DFT results

Al was studied in r2SCAN meta-GGA, where its atomic volume equals 16 A^3/atom. In experiments on it, the volume is 16.41 Å³/atom (diffraction). Within r2SCAN meta-GGA, Ti₂SnC MAX phase is found to have an atomic volume of 15 A^3/atom. orthorhombic KCu₂TaSe₄ (Ama2) was studied in r2SCAN+rVV10, where its atomic volume equals 25 A^3/atom. Measurements on it find a volume of 25.52 Å³/atom (diffraction). Within r2SCAN meta-GGA, KMgAs (P4/nmm) is found to have an atomic volume of 27 A^3/atom. orthorhombic ScPt₂Si (Cmcm) was studied in r2SCAN meta-GGA, where its atomic volume equals 16 A^3/atom. rhombohedral RbTlO₂ (R3̄m) was studied in HSE06 hybrid DFT, where its atomic volume equals 17 A^3/atom. Cr3Si-type Mo₃Os was studied in r2SCAN meta-GGA, where its atomic volume equals 15 A^3/atom. In the lab, Mo3Os (Pm-3n) shows a volume of 15.34 Å³/atom (diffraction).